DFT-r2SCAN predicts that Y6BiO12 (R-3) (remark: without LO-TO splitting) has a highest zone-center phonon frequency of 629 cm-1.
DFT-PBEsol predicts that HfCu4ZnAl2 (P4/mmm) has an elastic constant C33 of 177.5 GPa, an elastic constant C44 of 81.16 GPa, a Poisson's ratio (Hill average) of 0.306, a longitudinal speed of sound in a polycrystal of 5.094 km/s, a transverse speed of sound in a polycrystal of 2.691 km/s and an elastic Debye temperature of 374.4 K.
SevenNet-0 (machine-learned potential) predicts that Ag2CS3 (P21/m) has a volume of 21.4 Å³/atom.
DFT-r2SCAN predicts that 15R-ZnS (under biaxial strain of +0.8% in the (0001) plane) (remark: without LO-TO splitting) has a highest zone-center phonon frequency of 338 cm-1. When unstrained ZnS (F-43m) is measured, the highest zone-centre phonon is 278 cm⁻¹ (at 16 K, by Raman scattering).
DFT (LDA) predicts that TeSeO6 (R-3) (uniaxial strain ε = -1.2% along [0001]) has a calculated smallest direct gap of 1.296 eV.
DFT-PBEsol predicts that Cu2SiS3 (Cmc21) has a volume of 17.1 Å³/atom.
MACE-MPA-0 (machine-learned potential) predicts that AlB2-type CrB2 has a volume of 7.5 Å³/atom. As measured, it has a volume of 7.82 Å³/atom (diffraction).
r²SCAN+D3(BJ) gives NiPdTe4 (P2/m) (shear strain of +6.75% between the [001] and [010] directions) a mean distance to the nearest neighbour of 2.602 Å, a shortest distance from Pd to its first shell of neighbours of 2.664 Å and a longest distance from Pd to its first shell of neighbours of 2.718 Å.
DFT-HSE06 predicts that Cu3Zn (Fm-3m) has a density of states within about 0.2 eV of the Fermi level of 0.241 states/eV per atom and a mean Fermi velocity of 14.34 10⁵ m/s.
DFT-HSE06 gives AlAuHf (F-43m) a calculated smallest direct gap of 1.156 eV.
r²SCAN+D3(BJ) predicts that Ag2ZnSiS4 (Pc) (-1% uniaxial strain along [001]) has a calculated smallest direct gap of 2.429 eV. When unstrained Ag2ZnSiS4 (monoclinic, Pc) is measured, the band gap is 3.28 eV (direct).
DFT-HSE06 gives IrW (I41/amd) a formation energy of -0.14 eV/atom.
PBEsol on HSE06 bands + SOC gives Al2GaN3 (Imm2) an electron mobility at 300 K (mean over directions) of 511.1 cm²/(V s), an electron mobility at 300 K (along the stress) of 589.4 cm²/(V s), an electron mobility at 300 K (across the stress, on average) of 472.0 cm²/(V s), a hole mobility at 300 K (mean over directions) of 43.47 cm²/(V s), a hole mobility at 300 K (along the stress) of 31.00 cm²/(V s) and a hole mobility at 300 K (across the stress, on average) of 49.71 cm²/(V s).
DFT-r2SCAN predicts that Pt2Si (Fm-3m) has a density of states within about 0.2 eV of the Fermi level of 0.545 states/eV per atom, a mean Fermi velocity of 5.309 10⁵ m/s, a Drude plasma energy (mean over directions) of 6.654 eV and a resistivity times mean free path, ρλ (mean over directions) of 8.972 10⁻¹⁶ Ω m².
r²SCAN+SOC predicts that GeSiC (P3m1) (at p = 3 GPa) has a density of states within about 0.2 eV of the Fermi level of 0.172 states/eV per atom.
DFT-r2SCAN predicts that Zn5Se3STe (Cm) has a hole mass (harmonic mean over directions) of 0.440 m_e, a shear modulus (Hill average) of 29.97 GPa, a Young's modulus (Hill average) of 77.69 GPa, a highest zone-centre vibration of the computed cell of 306.1 cm⁻¹, an energy of mixing from Zn5Se4Te and Zn5S4Te in the Imm2 structure of 3.116 meV/atom and a Poisson's ratio (Hill average) of 0.296.
DFT-HSE06 predicts that Ba3In2O6 (I4/mmm) (+2% biaxial strain in the (110) plane) has a calculated smallest direct gap of 2.701 eV.
DFT-PBEsol gives Al6IrRuFe4 (I4/mmm) a bulk modulus of 198 GPa.
MACE-MPA-0 (machine-learned potential) predicts that InScS2 (P63/mmc) has a volume of 22.9 Å³/atom.
r²SCAN+rVV10+SOC gives GaInCuAgTe4 (I-4) a volume of 30.0 Å³/atom.
DFT-PBEsol predicts that Mg2PbS3 (P-3m1) has a hole mass (harmonic mean over directions) of 0.394 m_e, a shear modulus (Hill average) of 40.95 GPa, a Young's modulus (Hill average) of 103.1 GPa, an elastic constant C11 of 116.3 GPa and an elastic constant C12 of 42.90 GPa.
PET-OMat-S+D3(BJ) (machine-learned potential) gives LaTaO4 (C2/m) a volume of 16.8 Å³/atom. Experimentally, LaTaO4 (Cmc21) has a volume of 13.70 Å³/atom (diffraction).
HSE12s predicts that ZrSc2N3 (Immm) (-1.5% [010] uniaxial strain, lateral dimensions fixed) has a calculated band gap of 0.00 eV.
GFN1-xTB (tight binding) predicts that Ge2Si (Imm2) (-4.5% [001] uniaxial strain, lateral dimensions fixed) has a calculated band gap of 0.00 eV.